Computed values

When B2 Ce1 Co3 (P6/mmm) is measured, the volume is 11.23 Å³/atom (diffraction). We ran DFT-PBE on B2 Ce1 Co3 [#191] and found that its V/N is 11 A^3/atom.
We ran RPBE on orthorhombic perovskite neodymium scandate and found that its formation energy is -3.3 eV per atom.
We ran DFT (r2SCAN) on Ru2 Si1 V1 [#225] and found that its formation energy is -0.6 eV per atom.
Measurements on O20 P5 Rb3 Ti3 (Pca21) find a = 18.297, b = 6.304, c = 14.794 Å (orthorhombic, single crystal, 296.15 K, single-crystal XRD, on the paper's own axes). We ran DFT-PBE on O20 P5 Rb3 Ti3 [#29] and found that its lattice parameter a is 18.624 angstrom, its b-axis lattice constant is 6.372 angstrom and its c-axis lattice parameter is 15.036 angstrom.
Measurements on InN (P63mc) find a formation enthalpy of -4.8 kcal/mol, or -0.104 eV/atom (298 K). We ran vdW-DF3-opt2 on hexagonal indium(III) nitride and found that its formation energy is 0.0 eV per atom.
We ran rVV10 on Li2ZnGe [F-43m] and found that its formation energy is -0.3 eV per atom.
When ε-FeSi [P213] is calculated with rev-vdW-DF2, the m$_{spin}$(Fe) is 0.00 μ_B.
We ran LC-ωPBE on ferberite (FeWO4) [P2/c] (on the r2SCAN+U structure) and found that its calculated E$_g$ is 8.0 eV.